| Crystal | Symmetry | System | measured | Functional | Remark | Highest optical phonon frequency at Γ [cm⁻¹] |
|---|---|---|---|---|---|---|
| Y3SbBi2 | P-3m1 | - | - | MACE-MPA-0 (machine-learned potential) | without LO-TO splitting | 157 |
| Cu7Ge | Fm-3m | - | - | AM05 | without LO-TO splitting | 295 |
| galena (PbS) | - | +4.5% [110]/[001] shear strain | unstrained PbS (Fm-3m): highest zone-centre phonon 65.04 cm⁻¹ (300 K, zone-centre TO phonon) | rVV10 | without LO-TO splitting | 74 |
| Mg3Pd6Ag2Au | C2/m | -0.8% biaxial strain in the (001) plane | - | r²SCAN | without LO-TO splitting | 249 |
| AgCd2GaTe4 | I-42m, #121 | -0.5% equibiaxial strain in (001) | - | PET-OMAD-S (machine-learned potential) | without LO-TO splitting | 196 |
| NaSrAlH6 | F-43m | +3% shear strain between [001] and [110] | - | r²SCAN | without LO-TO splitting | 1585 |
| ZnAlSbTe | R3m, #160 | +2% [1-100] uniaxial strain | - | GGA-PBEsol | without LO-TO splitting | 315 |
| VTi3C2Si2 | Pmm2, #25 | - | - | SevenNet-l3i5 (machine-learned potential) | without LO-TO splitting | 750 |